First-principles data

| formula | space group | experiment | theory | bulk modulus (K) [GPa] |
|---|---|---|---|---|
| orthorhombic lanthanum gallate | - | bulk modulus = 172 GPa (isothermal equation of state from diffraction to 2.2 GPa) | r²SCAN | 178 |
| Sr3CaTi4O12 | C2 | - | r²SCAN | 165 |
| CoBe₅ | F-43m, no. 216 | - | r²SCAN | 153 |
| Cu₂GaBS₄ | I-4, no. 82 | - | r²SCAN | 101 |
| LiNdTi₂O₆ | Pmc2₁, no. 26 | - | r²SCAN | 138 |
| NbAuAl | P6₃/mmc, no. 194 | - | r²SCAN | 161 |
| Zr₃SnO₈ | I-42m, no. 121 | - | r²SCAN | 189 |
| Ba₃SnRuO₇ | I4mm, no. 107 | - | r²SCAN | 127 |
| Ag₂HfF₆ | P2₁/c, no. 14 | - | r²SCAN | 15.6 |
| Sr₄Ti₃TaO₁₂ | Im-3m, no. 229 | - | r²SCAN+U | 186 |
| Sc₂In₃ | P4/m, no. 83 | - | r²SCAN | 68.7 |
| LaHf₂F₁₁ | Ibam, no. 72 | - | r²SCAN | 83.8 |